DFT results

[r2SCAN-L] Ga3BN3As in P3m1: average volume per atom = 13.0 Å³ per atom
[AM05] Ti3Ge in Pm-3n (remark: doubtful: it includes the strain energy of another functional's geometry): formation energy per atom = -0.48 eV/atom
[r2SCAN meta-GGA] AlN in Fm-3m, -2.4% biaxial strain in the (001) plane: computed Eg = 5.50 eV; vs lab value: unstrained AlN (P63mc): band gap 6.19 eV (7 K)
[HISS] In2Al2P3Sb in Amm2: computed Eg = 1.62 eV
[r2SCAN meta-GGA] TiHfGa6 in P4/mmm: room-temperature resistivity = 19.6 μΩ·cm
[r2SCAN meta-GGA] SnSi2 in Imma, biaxially strained by -2.25% in the (001) plane, cell otherwise fixed: avg. NN distance rNN = 2.401 Å, shortest center-to-vertex distance in the Sn coordination polyhedron = 2.556 Å, distance from Sn to its farthest first-shell neighbor = 2.733 Å
[evGW0@r2SCAN] Na2AgAs in Cmcm, in the unit cell of Na2AgSb: computed direct gap Eg,dir = 1.179 eV
[r2SCAN meta-GGA] Pb2HgSSe2 in Imm2: formation energy per atom = -0.46 eV/atom
[optB88-vdW] MgNiP in P-6m2: wavenumber of the lowest-lying optical phonon at the Brillouin zone centre (negative if imaginary) = 204.3 1/cm
[r2SCAN meta-GGA] NbP in Pnma, in the unit cell of WP (remark: without LO-TO splitting): highest optical phonon frequency at Γ = 449 1/cm; vs lab value: unstrained NbP (I41md): highest zone-centre phonon 391 cm⁻¹ (single crystal, Raman at room temperature)
[DFT (PBEsol)] Au2GeS3 in Cc: a = 6.742 Å, b-axis lattice constant = 11.95 Å, unit cell dimension c = 6.668 Å, theoretical density = 7.217 g/cm³, avg. NN distance rNN = 2.278 Å, β (conventional cell) = 105.3 °
[DFT (PBEsol)] Ti2FeH2 in I4/mmm (remark: without LO-TO splitting): highest optical phonon frequency at Γ = 1305 1/cm
[PET-OMAD-S+D3(BJ) (machine-learned potential)] MgGa2Se4 in R-3m: B0 = 44 GPa
[r2SCAN meta-GGA] CdHg4SSe4 in I-4m2: formation energy per atom = -0.35 eV/atom
[r2SCAN meta-GGA] IrPS in P213, uniaxial [001] strain of +2.4%: average volume per atom = 15.4 Å³ per atom
[r2SCAN meta-GGA] Cs3RbAu2P2 in Pm, biaxially strained by +3% in the (001) plane, cell otherwise fixed: computed Eg = 1.07 eV
[optPBE-vdW] NbPt3 in Pm-3m: elastic stiffness coefficient c44 = 77.17 GPa, Poisson's ratio (Hill) = 0.365, vL (polycrystal) = 4.387 km/s, polycrystalline shear wave velocity = 2.020 km/s, Debye temperature derived from elastic moduli = 268.0 K
[PBEsol+D3(BJ)] wurtzite BeO in P63mc, uniaxial [11-20] strain of +1%: computed Eg = 7.38 eV; vs lab value: unstrained BeO (wurtzite, P63mc): band gap 10.6 eV
[SOGGA11] scheelite-type BaMoO4 in I41/a, +0.8% uniaxial strain along [100]: mean high-frequency relative permittivity = 3.283, polarization-averaged long-wavelength refractive index = 1.812
[r2SCAN+D3(BJ)] BeAuVO4 in I-4 (remark: without LO-TO splitting): highest optical phonon frequency at Γ = 882 1/cm
[r2SCAN meta-GGA] Ag2CuAl3 in P-3m1, on the lattice of Pd2CuAl3: ρ × λ parallel to the c axis = 11.95 10⁻¹⁶ Ω m²
[MACE-MPA-0 (machine-learned potential)] Ca2LaNbO6 in R3: average volume per atom = 14.8 Å³ per atom
[BLYP] CaCrMnP2 in I-4m2, -1.5% biaxial strain in the (100) plane: net spin moment = 0.59 μ_B/atom
[HISS] NbMo2 in Cmmm, in the unit cell of WMo2: computed Eg = 0.00 eV
[r2SCAN+SOC] W2GeC in P63/mmc: density of states N(E) averaged over approximately EF ± 0.2 eV = 0.458 states/eV per atom
[HSE06 hybrid DFT] PtMnSe4 in P2/m (remark: not the ground state; doubtful: it includes the strain energy of another functional's geometry): formation energy per atom = -0.48 eV/atom
[r2SCAN meta-GGA] W4GeSi7 in P4mm: phonon-limited in-plane resistivity ρab at 300 K = 13.49 μΩ·cm, phonon-limited electrical resistivity ρc at 300 K = 9.262 μΩ·cm, dimensionless electron–phonon coupling λel-ph = 0.087, electron mean free path (EMFP) at 300 K = 46.07 nm
[PET-OMAD-S (machine-learned potential)] ZrNbCu2Si4 in P4mm: average volume per atom = 14.4 Å³ per atom
[HSE06 hybrid DFT] Ca6S5Te in C2/m: avg. NN distance at the Ca site (6 neighbors) = 2.912 Å
[r2SCAN meta-GGA] CuAl in Pmmm, in the unit cell of PtAl (remark: doubtful): mean Fermi velocity ⟨vF⟩ = 8.703 10⁵ m/s
[r2SCAN meta-GGA] RbKBr2F2 in Cmcm, (100) plane strained biaxially by +1.5%: distance from F to its farthest first-shell neighbor = 2.850 Å, strain perpendicular to the (100) plane = -0.948 %
[HSE06 hybrid DFT] Ti3O in R-3c: density of states N(E) averaged over approximately EF ± 0.2 eV = 0.297 states/eV per atom